GGA-PBEsol run on MnTe (space group I-4m2) finished: volume = 29.3 Å³ per atom [lab value: MnTe (P63/mmc): volume = 25.70 Å³/atom (300 K, diffraction)]
GGA-PBEsol run on CsGaTe2 (space group C2/c), -2% biaxial strain in the (010) plane finished: volume = 37.7 Å³ per atom [lab value: unstrained CsGaTe2 (C2/c): volume = 38.40 Å³/atom (diffraction)]
revPBE run on tantalum niobium nitride (TaNb2N3) (space group C2/m) finished: volume = 11.0 Å³ per atom
GGA-PBEsol run on zinc-blende ZnSe (space group F-43m) finished: volume = 22.4 Å³ per atom [lab value: volume = 22.55 Å³/atom (diffraction)]